DFT results

monoclinic ordered Ge0.5Si0.5O2 (space group #4), +1.5% [100] uniaxial strain
functional: r2SCAN
volume: 15.6 Å³ per atom

anatase TiO2 (space group I41/amd), started as anatase
functional: PBEsol
remark: without LO-TO splitting
highest zone-center phonon frequency: 621 cm⁻¹
measured: highest zone-centre phonon 639 cm⁻¹ (anatase, powder, Raman)

tetragonal ordered Ba0.5Sr0.5ZrO3 (space group #123), under biaxial strain of +0.75% in the (001) plane
functional: PBEsol
volume: 14.5 Å³ per atom

orthorhombic titanium tantalum carbide (TiTa3C4) (space group #47)
functional: optB86b-vdW
remark: doubtful: the k-mesh, or the interpolation on it, may be too coarse
density of states at the Fermi level: 0.366 states/eV per atom

trigonal NaBiSeTe (space group #156)
functional: PBEsol
hole mass (harmonic mean over directions): 0.137 m_e

orthorhombic intermetallic TiCoNi2Al2 (space group #38)
functional: EAM (force field)
volume: 13.7 Å³ per atom

tetragonal manganese platinum arsenide (MnPtAs) (space group #131), in the MnPtSb lattice
functional: r2SCAN
density of states within about 0.2 eV of the Fermi level: 0.378 states/eV per atom
spin polarisation near the Fermi level: -3.97 %
largest spin moment on one atom: 4.339 μB

monoclinic intermetallic SrHf5 (space group #10), +0.75% [010] uniaxial strain
functional: PBEsol
volume: 24.1 Å³ per atom

HfMoN2 (space group P-6), +3% uniaxial strain along [0001]
functional: PBE
mean transverse strain: -0.575 %

α2-Ti3Al, under biaxial strain of -1.5% in the (0001) plane
functional: MACE-MPA-0 (machine-learned potential)
energy relative to the unstrained cell: 6.720 meV/atom
mean in-plane stress, positive in tension: -4.423 GPa

cubic intermetallic Y3Ni6Al2 (space group #229)
functional: PBE
largest spin moment on one atom: 0.000 μB

cubic intermetallic VAg3 (space group #221)
functional: PBE
net magnetic moment: 0.90 μB per atom